LAK gives Zn5S3SeTe (Imm2) (remark: doubtful) a hole mass (harmonic mean over directions) of 0.511 m_e.

r2SCAN meta-GGA predicts that ZnCl$_{2}$ (zinc chloride) (R$\bar{3}$m) (remark: doubtful) has a hole mass (harmonic mean over directions) of 1.739 m_e.

rev-vdW-DF2 predicts that Bi2FeAlO6 (Pmm2, orthorhombic) ((001) biaxial strain, ε = +1%) (remark: not the ground state; doubtful) has a hole mass (harmonic mean over directions) of 3.141 m_e.

r2SCAN meta-GGA gives BN (boron nitride) (P$\bar{6}$m2) (ε$_{biax}$ = +1.5% in the (0001) plane) (remark: doubtful) a hole mass (harmonic mean over directions) of 0.976 m_e.

DFT (PBEsol) gives HfZr3O8 (Pmm2) (-1% biaxial strain in the (100) plane) (remark: doubtful) a hole mass (harmonic mean over directions) of 1.587 m_e.

TPSS predicts that a freestanding sheet of GeSb$_{2}$Se$_{2}$Te$_{2}$ (biaxially strained in plane by -1.5%) has a hole mass (harmonic mean over directions) of 0.344 m_e.

PBE+D3(BJ) predicts that AgLiF$_{2}$ (R$\bar{3}$m) (-1% strain applied along the [1$\bar{1}$00] axis) (remark: doubtful) has a hole mass (harmonic mean over directions) of 1.103 m_e.

r2SCAN meta-GGA gives Sn3GeO8 (C2/m) (+3% biaxial strain in the (001) plane) a hole mass (harmonic mean over directions) of 1.737 m_e.

DFT-LDA predicts that Mo$_{4}$S$_{3}$Se$_{4}$Te (Pm) has a hole mass (harmonic mean over directions) of 0.878 m_e.

DFT-LDA gives YLaMgO$_{4}$ (I4mm) (pressurized to 2 GPa) (remark: doubtful) a hole mass (harmonic mean over directions) of 1.617 m_e.

DFT-LDA predicts that Pb$_{2}$ZrTiO$_{6}$ (PZT 50/50) (Pmm2) (ε$_{biax}$ = +3% in the (001) plane) (remark: doubtful: the cells may differ in a second way, such as a distortion that only some of them made, so their differences needn't come from the stated change) has a hole mass (harmonic mean over directions) of 0.549 m_e.

Measurements on unstrained MnSO4 (Cmcm) find an ordered moment of 4.8 μB (for Mn, 4.2 K, neutron powder diffraction). DFT-LDA gives alpha-manganese sulfate (ε$_{biax}$ = +0.75% in the (100) plane) a hole mass (harmonic mean over directions) of 1.232 m_e and a largest spin moment on one atom of 4.831 μB.

vdW-DF-C09 predicts that BiLaBaCl$_{8}$ (C2) (uniaxial ε_[010] = +2%, ε$_{⊥}$ = 0) has a hole mass (harmonic mean over directions) of 1.653 m_e.

DFT (PBE) gives NbCuO$_{3}$ (R$\bar{3}$c) (uniaxial ε_[11$\bar{2}$0] = -3%, ε$_{⊥}$ = 0) (remark: doubtful) a hole mass (harmonic mean over directions) of 2.493 m_e.

DFT (PBE) predicts that Ta$_{2}$O$_{5}$ (tantalum pentoxide) (Pmmn) has a hole mass (harmonic mean over directions) of 2.119 m_e.

r2SCAN meta-GGA gives SrSi$_{6}$N$_{8}$ (Imm2) (-1.5% strain applied along the [001] axis) a hole mass (harmonic mean over directions) of 1.579 m_e, an energy relative to the unstrained cell of 3.156 meV/atom and a uniaxial stress, positive in tension of -5.454 GPa.